DFT results

[PBE] ordered TaGa0.5Al0.5 (#65): E_f = -0.17 eV per atom
[PBE] ScGa2AlN4 (#156): electron band mass = 0.26 m_0
[PET-OMAD-S (machine-learned potential)] Zn2AsH (#123): volume = 13.8 Å³/atom
[PBEsol] LiScSTe (#25), -2% biaxial strain in the (001) plane: min. optical phonon freq. at Γ (imag. as negative) = 87.44 cm^-1
[HSE06] Ga2In2SeTe5, 2D form (remark: doubtful): VBM depth below vacuum = 4.72 eV
[PBEsol] h-MgO (#194) (remark: without LO-TO splitting): maximum zone-center phonon frequency (no LO-TO splitting) = 538 cm^-1 [expt.: MgO (rocksalt, Fm-3m): highest zone-centre phonon 401 cm⁻¹ (powder, IR absorption)]
[RPBE] SrCaTiO4 (I4mm) (remark: doubtful): electron band mass = 0.62 m_0
[GFN1-xTB (tight binding)] In2GaAlN4 (P3m1), -0.5% biaxial strain in the (0001) plane: strain energy per atom = 0.331 meV per atom, average of the two in-plane principal stresses (tension taken as positive) = -0.745 GPa
[PBEsol] InSbOF5 (#12): calculated bandgap energy = 0.57 eV
[HSE06@PBE] Mg2AsBr (#160): calculated bandgap energy = 0.84 eV
[PET-OMat-S (machine-learned potential)] TaTiCrC (#164): G_Hill = 56.85 GPa, Hill-averaged Young's modulus = 155.8 GPa, elastic stiffness constant C11 = 294.6 GPa, elastic stiffness constant C12 = 170.7 GPa, elastic stiffness constant C13 = 132.4 GPa, elastic stiffness constant C33 = 336.0 GPa
[PBEsol] CoNiAu2Sn4 (#10), +1% biaxial strain in the (100) plane: volume = 19.3 Å³/atom
[PET-MAD-S 1.6 (machine-learned potential)] CuAlNBr (#24): E_f = -0.66 eV per atom
[PBE] Fe (Fm-3m) (remark: doubtful): volume = 10.2 Å³/atom [expt.: Fe (Im-3m): volume 11.64 Å³/atom (10 K, diffraction)]
[PET-OMat-S (machine-learned potential)] CoCu3 (#65), +3% biaxial strain in the (001) plane: volume = 12.0 Å³/atom
[GW (G0W0@LDA)] BaSe (#194), at 0.5 GPa, started as wurtzite: calculated smallest valence-to-conduction band gap at the same k-point = 3.306 eV [expt.: BaSe (NaCl type, Fm-3m) at ambient pressure: smallest direct gap 3.66 eV (single crystal, 2 K, direct gap at X point)]
[PBE] EuAl2Si2 (#164): E_f = -0.37 eV per atom
[PET-OMat-S (machine-learned potential)] Ni3Cd4 (#12): compression modulus = 75 GPa
[PBE] Ge2Si (Fm-3m): volume = 20.0 Å³/atom
[PET-MAD-S 1.6 (machine-learned potential)] NbCu2 (#181): min. optical phonon freq. at Γ (imag. as negative) = -81.38 cm^-1
[PET-OMat-S (machine-learned potential)] Ga5AlN6 (#157), +4.5% biaxial strain in the (0001) plane, other dimensions held: strain energy per atom = 57.81 meV per atom, average of the two in-plane principal stresses (tension taken as positive) = 15.94 GPa
[PBE] AlN, +3.38% shear strain between [1-100] and [0001]: strain energy per atom = 4.256 meV per atom, τ_shear = 3.790 GPa
[PBEsol] HfTaB2 (#123), on the lattice of HfTaC2: min. optical phonon freq. at Γ (imag. as negative) = 152.1 cm^-1
[PBEsol] MoS2, 2D form: VBM depth below vacuum = 5.94 eV
[PBE] TaWMoP3 (#187), P-6m2 order with 0% unlike pairs: density of states within about 0.4 eV of the Fermi energy = 0.375 states/eV per atom
[r2SCAN] YLuAl2O6 (#164): lattice parameter along the a axis = 3.414 Å, lattice parameter c = 11.44 Å, crystal density = 5.954 g/cm^3, avg. NN distance rNN = 1.927 Å, distance from lutetium to the closest atom in its first coordination shell = 2.224 Å, maximum distance from Lu to its first-shell neighbors = 2.224 Å
[PBE] Zr3Si5C8 (#156), +1% uniaxial strain along [0001]: lattice parameter along the a axis = 3.253 Å, lattice parameter c = 22.25 Å, crystal density = 4.154 g/cm^3, avg. NN distance rNN = 1.963 Å, distance from carbon to the closest atom in its first coordination shell = 1.876 Å, maximum distance from C to its first-shell neighbors = 2.120 Å
[PBEsol] GaAlNAs (R3m), on the lattice of GaAlNP (remark: doubtful): mean carrier speed at the Fermi energy = 6.101 10⁵ m/s
[r2SCAN] Sr3MnRhO6 (C2/c): net spin moment = 0.00 μB/atom
[r2SCAN] rhombohedral Sb (R-3m): volume = 31.5 Å³/atom [expt.: volume 30.21 Å³/atom (299 K, diffraction)]
[PBE] Pb2BiNbO6 (#38), +1% uniaxial strain along [001]: volume = 18.2 Å³/atom
[PBEsol] KCoO2 (Cmme), +2% biaxial strain in the (110) plane (remark: doubtful): electron band mass = 2.89 m_0